Computed values

formula	space group	case	functional	result	observed
AlB2-type MnB2	#191	compare: mixture	GGA-PBEsol	volume in PBEsol 7.41 Å³ per atom; formation energy in PBEsol -0.318 eV per atom; largest moment on an atom in PBEsol 2.06 μB	volume = 7.92 Å³/atom (diffraction), formation enthalpy = -94.1 kJ/mol (hexagonal, 298.15 K)
orthorhombic tungsten osmium boride (W2OsB2)	#58	compare: mixture	GGA-PBEsol	volume in PBEsol 11.07 Å³ per atom; formation energy in PBEsol -0.305 eV per atom	-
CdInAsS	R3m	compare: mixture	GGA-PBEsol	volume in PBEsol 26.52 Å³ per atom; formation energy in PBEsol -0.397 eV per atom	-
tetragonal Rh-Cu-Ga compound RhCu2Ga7	#128	compare: mixture	GGA-PBEsol	volume in PBEsol 15.16 Å³ per atom; formation energy in PBEsol -0.245 eV per atom	-
chalcopyrite MgGeAs2	-	compare: mixture	GGA-PBEsol	volume in PBEsol 24.60 Å³ per atom; formation energy in PBEsol -0.233 eV per atom	-
MnFe2Ge3	Cmmm	compare: mixture	GGA-PBEsol	volume in PBEsol 14.04 Å³ per atom; formation energy in PBEsol -0.183 eV per atom; largest moment on an atom in PBEsol 1.72 μB	-
cubic Li-Rh-Ga compound Li2RhGa	#216	compare: elements	GGA-PBEsol	volume in PBEsol 12.93 Å³ per atom; formation energy in PBEsol -0.456 eV per atom	volume = 13.72 Å³/atom (diffraction)
monoclinic scandium zirconium oxide (Sc3ZrO)	#8	compare: mixture	GGA-PBEsol	volume in PBEsol 18.45 Å³ per atom; formation energy in PBEsol -1.222 eV per atom; largest moment on an atom in PBEsol 0.00 μB	-
TiSn2O4	P42/mbc	compare: mixture	GGA-PBEsol	volume in PBEsol 15.16 Å³ per atom; formation energy in PBEsol -2.089 eV per atom	-
SrCu2O2	I41/amd	compare: mixture	GGA-PBEsol	volume in PBEsol 14.29 Å³ per atom; formation energy in PBEsol -1.399 eV per atom	-
rhombohedral indium tungsten oxide (In6WO12)	#148	compare: mixture	GGA-PBEsol	volume in PBEsol 12.32 Å³ per atom; formation energy in PBEsol -1.750 eV per atom	volume = 12.19 Å³/atom (diffraction)
Sc4PtAl	F-43m	compare: mixture	GGA-PBEsol	volume in PBEsol 20.68 Å³ per atom; formation energy in PBEsol -0.646 eV per atom; largest moment on an atom in PBEsol 0.00 μB	-